Simulation summary

At the GGA-PBE level, delafossite AgTaN2 (R-3m) (+1% biaxial strain in the (11-20) plane) shows a volume of 13.9 Å^3/atom.

At the rev-vdW-DF2 level, MoWSe₄ (P6̄m2, no. 187) (-1.2% isotropic strain within the (0001) plane) shows a volume of 20.2 Å^3/atom.

According to GGA-PBE, Co₂Os₃Nd₂C₄ (Pbam, no. 55) has a volume of 15.1 Å^3/atom.

According to MACE-MPA-0 (machine-learned potential), tetragonal barium iron arsenide (I4/mmm, no. 139) (-1.2% isotropic strain within the (001) plane) has a volume of 19.5 Å^3/atom. Experimentally, unstrained BaFe2As2 (I4/mmm) has a volume of 20.43 Å³/atom (293 K, diffraction).